compound	symmetry	system	functional	computed band gap [eV]	observed
Sr	C2/m	-	PBE0	0.00	Sr (Fm-3m): band gap = 0 eV (a metal, no gap)
tetragonal Cs2NaLaCl6 (cesium sodium lanthanum chloride)	P4/mmm	P = 4 GPa	HSE06@PBE	5.28	-